Simulation summary

Task: estimate the PBEsol+D3(BJ) result for ordered Sr0.5Ca0.5I2 in Cmmm, #65.
Answer: volume 42 A^3/atom

Task: estimate the DFT (PBEsol) result for BaMg2As2 in C2/m.
Answer: volume 26 A^3/atom

Task: estimate the GFN1-xTB (tight binding) result for In3P2As in C222, #21.
Answer: volume 27 A^3/atom

Q: What does PBEsol+D3(BJ) give for ordered GaP0.5Sb0.5 in Pmc2_1, #26?
A: The volume is 24 A^3/atom.

Q: What does HSE06 hybrid DFT give for MgZnHg2SeTe3 in Pmm2, #25?
A: The volume is 32 A^3/atom.

Q: What does DFT (PBEsol) give for BNT (NaBiTi2O6) in P4mm, #99?
A: The volume is 12 A^3/atom.

Experimentally, PbTiO3 (P4mm) has a volume of 12.66 Å³/atom (90 K, diffraction).
Q: What does r2SCAN meta-GGA give for tetragonal perovskite lead(II) titanate?
A: The volume is 13 A^3/atom.

Task: estimate the PET-OMAD-S (machine-learned potential) result for SrLaAgSe3 in C2/m, #12.
Answer: volume 27 A^3/atom

Task: estimate the DFT (PBEsol) result for HgCd2SSe2 in P3m1, #156.
Answer: volume 22 A^3/atom

When unstrained Ag (P63/mmc) is measured, the volume is 17.81 Å³/atom (diffraction).
Task: estimate the EAM (force field) result for hcp Ag in P63/mmc (-2% biaxial strain in the (11-20) plane).
Answer: volume 17 A^3/atom

Q: What does DFT (PBEsol) give for Hf4Nb4Ni3Pd in I4mm, #107?
A: The volume is 17 A^3/atom.

Task: estimate the HSE06 hybrid DFT result for Pb3ZnSTe3 in Amm2, #38.
Answer: volume 32 A^3/atom

Q: What does r2SCAN meta-GGA give for ordered ZnS0.5Te0.5 in P3m1, #156 (under uniaxial strain of +3% in the [11-20] direction)?
A: The volume is 24 A^3/atom.

Q: What does PET-OMAD-S (machine-learned potential) give for BaMgPF in P4/nmm, #129?
A: The volume is 22 A^3/atom.

Q: What does r2SCAN meta-GGA give for AlB3N4 in P-43m, #215 (under uniaxial strain of -0.5% in the [110] direction)?
A: The volume is 7 A^3/atom.

Task: estimate the PET-OMAD-S (machine-learned potential) result for PbCdSnSe3 in P3m1.
Answer: volume 26 A^3/atom